Within r²SCAN, Cu₅AuAg₂In₆Sn₂ (Fmm2) ((010) biaxial strain, ε = +1.2%) is found to have an average of the two in-plane principal stresses (tension taken as positive) of 1.145 GPa.
CoSc₂O (R-3m) was studied in SOGGA, where its cell volume per atom equals 13.2 A^3/atom.
BaBi2Al2O7 (R32) (-2% uniaxial strain along [0001]) was studied in r2SCAN-L, where its calculated energy gap equals 3.46 eV.
Ag₂MnGaSe₄ (Aem2) was studied in TM, where its magnetization M equals 0.52 Bohr magnetons per atom.
Pt₄NiGa (Cmmm) (alternating spin-up and spin-down (010) planes) was studied in r²SCAN, where its D(E) averaged from about 0.4 eV below to about 0.4 eV above EF equals 0.644 states/eV per atom and its maximum local spin moment equals 0.817 Bohr magnetons.
Within HSE06+D3, CFN (I4mm) is found to have a calculated smallest direct gap of 7.860 eV.
CoCuIn (I4mm) (at 12 GPa) was studied in BEEF-vdW, where its cell volume per atom equals 13.5 A^3/atom.
Within PBEsol, MoIr₃ (Cmcm) (at the lattice parameters of MnIr₃) is found to have a D(E) averaged from about 0.4 eV below to about 0.4 eV above EF of 0.544 states/eV per atom.
magnesium telluride (I4/m) was studied in SevenNet-l3i5 (machine-learned potential), where its cell volume per atom equals 32.2 A^3/atom. When MgTe (P63mc) is measured, the volume is 32.42 Å³/atom (diffraction).
Within PBEsol, MoTiSiC₃ (P3m1) (remark: without LO-TO splitting) is found to have a top zone-centre optical mode of 768 cm-1.
H₅PCl₂ (Imm2) was studied in r2SCAN+D3(BJ) (remark: doubtful), where its direction-averaged hole mass mh (harmonic mean) equals 2.605 m_0.
Within PBEsol, NaInGeS4 (I-4) is found to have an electron band mass of 0.36 m_0.
TaRu₅Si₄ (P4/mmm) was studied in SOGGA, where its formation enthalpy equals -0.72 eV/atom.
Within PET-OMat-S (machine-learned potential), Hf4Se3S (C2) is found to have a cell volume per atom of 18.9 A^3/atom.
SrCa₂In₂As₄ (P-1) (P-1 configuration) was studied in r²SCAN (remark: doubtful), where its direction-averaged hole mass mh (harmonic mean) equals 0.271 m_0.
Within HSE06, Sn₂BAs (Cmcm) is found to have a cell volume per atom of 20.4 A^3/atom.
Within PBEsol, Bi₂GeO₅ (Cmc2₁) ((001) biaxial strain, ε = +3%) is found to have a calculated smallest direct gap of 2.487 eV. When Bi2GeO5 (orthorhombic, Cmc21) is measured, the optical gap is 3.35 eV (powder, nanostructure, from absorption edge near 370 nm, nanosheet microflowers, UV-vis diffuse reflectance).
W₃Pt (Pm-3n) (ε_biax = +2% in the (001) plane, all other strains zero) was studied in PBEsol, where its calculated energy gap equals 0.00 eV.
Within r²SCAN, AgCu₂Al₅ (Cm) is found to have a cell volume per atom of 14.8 A^3/atom.
Within MN15-L, Li2BaCrO4 (I-42m) (spins up-up-down-down) is found to have a magnetization M of 0.00 Bohr magnetons per atom.
NaLi₂Y₃S₆ (C2/m) was studied in r²SCAN, where its ρ equals 3.232 g/cm^3, its ⟨dNN⟩ equals 2.735 Å, its a-axis length equals 6.818 Å, its unit-cell parameter b equals 11.81 Å, its c equals 6.724 Å and its lattice angle β of the conventional cell equals 109.7 °.
Within MACE-MPA-0 (machine-learned potential), TaTi₃C₂Si₂ (Pmm2) is found to have a formation enthalpy of -0.30 eV/atom.
Ag₉Cu₃Sn₄ (Pm) ((010) biaxial strain, ε = -3%) was studied in r²SCAN, where its cell volume per atom equals 17.2 A^3/atom.
VPd₃ (Fmmm) ((001) biaxial strain, ε = -1%) was studied in MEAM (force field), where its E_strain equals 1.117 meV atom⁻¹ and its average of the two in-plane principal stresses (tension taken as positive) equals -1.235 GPa.